Computed values

Calculations on orthorhombic BRh$_{3}$Sc [Pmm2] with DFT-PBEsol yield a volume per atom of 14 Å³ per atom. Measurements on BRh3Sc (Pm-3m) find a volume of 13.56 Å³/atom (diffraction).
With DFT-r2SCAN, we obtain for Ni3O4(OH)2 [P-1] a volume per atom of 9 Å³ per atom.
Calculations on orthorhombic AgBrCl$_{8}$ [Pccm] with DFT-PBE yield a volume per atom of 43 Å³ per atom.
Calculations on monoclinic As$_{3}$SbTe$_{6}$ [Pm] with r2SCAN+D3 yield a volume per atom of 30 Å³ per atom.
With DFT-r2SCAN, we obtain for orthorhombic Ga$_{2}$IrY [Cmcm] a volume per atom of 18 Å³ per atom.
Calculations on hexagonal Br$_{2}$HPm [P6$_{3}$/mmc] with rev-vdW-DF2 yield a volume per atom of 23 Å³ per atom.
With r2SCAN+rVV10, we obtain for SrClF [R-3m] a volume per atom of 23 Å³ per atom. Experiment gives SrClF (P4/nmm) a volume of 19.74 Å³/atom (diffraction).
Calculations on CeTcSi2 [P21/m] with DFT-PBE yield a volume per atom of 19 Å³ per atom.
With DFT-PBE, we obtain for Lu2Mn3Fe [C2/m] a volume per atom of 16 Å³ per atom.
Calculations on Li2MnCl4 [Cmmm] with r2SCAN+U+rVV10 yield a volume per atom of 19 Å³ per atom.
With PBE0, we obtain for orthorhombic F$_{5}$RbSi [Pnma] a volume per atom of 16 Å³ per atom.
Calculations on hexagonal As$_{2}$In$_{2}$Sr [P6$_{3}$/mmc] with DFT-PBE yield a volume per atom of 29 Å³ per atom.